Simulation summary

Compound, Symmetry, System, Method, Remark, Result, expt.
akimotoite (MgSiO3), R-3, +2% uniaxial strain along [0001], r2SCAN+rVV10, -, strain-induced change in total energy 3.825 meV/atom; uniaxial stress (tension positive) 6.973 GPa, -
ordered Mg0.5Zn0.5O, "R-3m, #166", "+2% biaxial strain in (0001), no Poisson relaxation", RPBE, -, computed min. direct gap 1.977 eV, "Mg0.5Zn0.5O (alloy, P63mc): band gap = 4.5 eV (film)"
Au4InBi, "P-6m2, #187", -, PET-OMat-S (machine-learned potential), -, average volume per atom 21.4 Å3/atom, -
dipotassium sodium hexafluoroaluminate, "Fm-3m, #225", under biaxial strain of +2% in the (110) plane, PBEsol, -, average volume per atom 13.7 Å3/atom, unstrained K2NaAlF6 (Fm-3m): volume = 13.36 Å³/atom (diffraction)
Sc2MgCdAl2O8, Pm, -, PBEsol, -, CBM effective mass 0.46 mₑ, -
PdPtAsI, P3m1, -, r²SCAN, -, unit-cell parameter a 3.833 Å; density 9.810 g/cm3; mean nearest-neighbour distance 2.676 Å, -
GaB2P3, "P3m1, #156", -, MS2, doubtful: the gap is so narrow that the bands may be crossed or inverted, computed min. direct gap 1.022 eV, -
InCu7O4, "C2/m, #12", -, optB86b-vdW, -, CBM effective mass 0.24 mₑ, -
MgZnF4, I41/amd, -, HSE06@PBE, -, computed electronic band gap 6.59 eV, -
tetragonal PbTiO3, P4mm, -1.2% uniaxial strain along [100], PBE, -, computed electronic band gap 1.93 eV, -
y-yttrium disilicate, -, -1% uniaxial deformation along [100], PBE, doubtful, harmonic mean of the directional hole effective masses 4.362 mₑ, -
monoclinic Li2MnO3, -, at p = 3 GPa, LDA, -, total magnetic moment per atom 0.00 Bohr magnetons per atom, -
HfNbCN, "R3m, #160", +3% uniaxial deformation along [1-100], r²SCAN, -, average DOS within approximately ±0.2 eV of the Fermi level 0.332 states/eV per atom; mean magnitude of the group velocity on the Fermi surface 6.613 10⁵ m/s; strain-induced change in total energy 13.73 meV/atom; uniaxial stress (tension positive) 12.82 GPa, -
phosphorus, -, two-dimensional structure, rev-vdW-DF2, -, electron affinity 4.57 eV, -
AgAu3O2, R-3m, -1.5% biaxial strain in the (0001) plane, PBEsol, without LO-TO splitting, highest optical phonon frequency at Γ 559 cm^-1, -
In2GaAlO6, R3, -, HSEsol, -, computed min. direct gap 3.486 eV, -